First-principles data

| Formula | Space group | Method | Result | lab value |
|---|---|---|---|---|
| C2H10Ga2Ge4N2O12 | P-1 | r2SCAN+rVV10 | occupation n_4p per Ga atom 0.8; mean energy of the filled gallium 4p states measured from the valence band edge -2.84 eV; occupation n_4s per Ge atom 0.5; mean energy of the filled germanium 4s states measured from the valence band edge -6.82 eV; occupation n_4p per Ge atom 1.0; mean energy of the filled germanium 4p states measured from the valence band edge -3.52 eV | - |
| Na2 Pu1 Sn1 Te4 | P2/m | r2SCAN+rVV10 | computed band gap with SOC 0.00 eV | - |
| LaCu2Sn2 | P4/nmm | r2SCAN | minimum copper–tin bond distance d_min 2.55 Å; minimum lanthanum–copper bond distance d_min 3.38 Å | - |
| filled β-Mn-type Mo3Ni2N | - | r2SCAN | shear modulus 152 GPa; E 390 GPa; negative ratio of transverse to axial strain 0.28; ρ 9.65 g/cm^3; inverse volume compressibility 295 GPa; AU 0.11 | bulk modulus = 330 GPa (powder, X-ray diffraction in a diamond anvil cell) |
| Au3 Si1 Sn2 | C2/c | r2SCAN | unscreened free-carrier plasma energy ħω_p 4.63 eV; minimum unscreened plasma energy over polarizations 4.08 eV; lowest volume plasmon energy Ep 11.79 eV; plasmonic quality factor −ε1/ε2 at 633 nm 0.39; solar absorptance αs (opaque) 35 %; visible light transmittance of a 10 nm film 20 % | - |
| Cl6 In1 Pu1 Rb2 | P2_1/c | HSE06 | computed minimum direct band gap 3.13 eV | - |
| U5O12Cl | Pmma | r2SCAN+U | atomic volume 16.2 Å3/atom | - |
| LaZn6Ga2 | P4/mmm | r2SCAN | occupation n_4s per Ga atom 1.3; occupied Ga 4s band centre relative to EF -6.96 eV; occupation n_4p per Ga atom 2.9; occupied Ga 4p band centre relative to EF -3.17 eV | - |
| Ni2 Sr13 | P-1 | r2SCAN | computed band gap 0.00 eV | - |
| Mn2 O24 P6 Sn1 Ti3 | R3 | r2SCAN+U shifted to the HSE06 gap | n(E ⊥ c) at 589 nm 1.75; index of refraction along c at a wavelength of 589 nm 1.56 | - |
| Ga15 In2 Mg2 | R-3m | r2SCAN | ΔHf 0.07 eV/atom | - |
| Cs2Li2PaSe4 | C2/m | r2SCAN+rVV10 | m*_DOS (electrons) 11 m₀; 300 K effective density of conduction-band states NC 8.6e+20 cm⁻³; energy separation to the next conduction band of the same spin 0.07 eV; DOS effective mass m*_DOS (holes) 24 m₀; VB effective density of states at room temperature 3e+21 cm⁻³; E(VB) − E(VB−1) in the spin channel of the valence-band maximum 1.52 eV | - |